According to DFT (PBE), PNF2 (space group Cmc21) has a formation enthalpy of -1.75 eV atom⁻¹.
At the LAK level, Rb2P3 (space group Fmmm) shows a formation enthalpy of -0.59 eV atom⁻¹.
At the r2SCAN meta-GGA level, IrIn4I (space group P4/nbm) (no spin) shows a density ρ of 7.73 g/cm³, a cohesive energy of the solid of 3.14 eV atom⁻¹ and a DOS at the Fermi level of 0.383 per eV per atom.
At the HSE06 hybrid DFT level, HgIBr (space group Pca2_1) shows a theoretical band gap E_g of 2.98 eV. Experimentally, HgIBr (alloy, Cmc21) has a band gap of 2.7 eV (approximate absorption edge from UV-vis diffuse reflectance).
According to r2SCAN meta-GGA, CaSn2P2 (space group P-3m1) has a density ρ of 4.28 g/cm³, an energy relative to competing phases of 16 meV per atom, a cohesive energy of the solid of 3.65 eV atom⁻¹ and a DOS at the Fermi level of 0.028 per eV per atom.
According to r2SCAN+U, Fe2V2O7 (space group P-1) has a formation enthalpy of -2.10 eV atom⁻¹.
At the HSE06 hybrid DFT level, CaGaSiH (space group P-3m1) shows a theoretical E_g (direct) of 1.29 eV.
According to DFT (PBE), Zn(OH)2 (space group P2_12_12_1) has a formation enthalpy of -1.20 eV atom⁻¹. As measured, Zn(OH)2 (P212121) has a formation enthalpy of -153.5 kcal/mol (I, 298 K, stable form).
According to r2SCAN+U, Sr2FeCrO6 (space group P1) has a formation enthalpy of -2.43 eV atom⁻¹.
At the DFT (PBE) level, NaLuO2 (space group P6_3/mmc) shows a mean atomic volume of 13.7 Å³ per atom.
At the r2SCAN meta-GGA level, BaSr3SiI4 (space group C2/m) shows a formation enthalpy of -1.50 eV atom⁻¹.
According to DFT (PBE), RbAuO (space group I4/mmm) has an energy relative to competing phases of -76 meV per atom.